DFT results

CeFeSi(100) slab [P4/nmm], d_slab = 4.0 Å | DFT-PBE | largest spin moment on one atom: 0.278 μB
InCu3O2 [P2], (100) surface, 9.1 Å film | SevenNet-l3i5 (machine-learned potential) | surface energy: 0.41 J/m²
PbSnS2(100) slab [C2/m], d_slab = 8.2 Å | DFT-HSE06 | ionization energy: 4.82 eV
ordered AlP0.5As0.5(11-20) slab [P3m1], d_slab = 9.8 Å | HSE06@PBE | theoretical smallest direct gap: 2.484 eV
VW3 [Fm-3m] | DFT-PBE | density of states within about 0.4 eV of the Fermi level: 0.459 states/eV per atom | energy of mixing from V and W in the Im-3m structure: -81.72 meV/atom
fcc Pt | DFT (LDA) | volume: 14.7 Å³ per atom; vs lab value: volume = 15.08 Å³/atom (diffraction)
In2Ga3PAs4 [R3m], (11-20) surface, 8.2 Å film | r²SCAN+D3(BJ) | theoretical smallest direct gap: 1.513 eV
ZrTi2N3 [C2/c] | DFT-PBEsol | formation energy: -1.90 eV per atom
PbGeSi14 [P-42m], V_Si^{0} (site 3 of 5), 32-atom supercell, elemental reference states | DFT-PBE (remark: doubtful: it includes the strain energy of another functional's geometry) | formation energy: 2.41 eV
Bi2Te3-type In2Te3 [R-3m], 2D sheet, number of layers: 3 | DFT (LDA) | work function: 5.48 eV
TaMo2ReS8 [Pmm2], Br substituting for S (next to 1 Mo and 2 Ta), 1 in 16 | rev-vdW-DF2 | density of states within about 0.4 eV of the Fermi level: 0.313 states/eV per atom
TiVSi4(110) slab [F222], d_slab = 8.1 Å | DFT-PBEsol | density of states within about 0.2 eV of the Fermi level: 0.668 states/eV per atom